DFT results

Calculations on the (100) surface of BaCaGdNbO6 in P222 with r²SCAN yield a surface formation energy of 1.01 J m⁻². With r²SCAN, we obtain for the (01-12) surface of TiCrAs2 in P-3m1 a work function Φ of 4.52 eV. With r²SCAN, we obtain for the (110) surface of Sc5SbTe4 in I4/m a surface formation energy of 0.54 J m⁻². When CePd2As2 (I4/mmm) is measured, the saturation moment per atom is 0.4 μB (tetragonal ThCr2Si2-type, single crystal, in a saturating field, 2 K, isothermal magnetisation). Calculations on CePd2As2 in I4/mmm with r²SCAN (remark: the magnetic order is undecided) yield a magnetic moment of 0.20 Bohr magnetons per atom.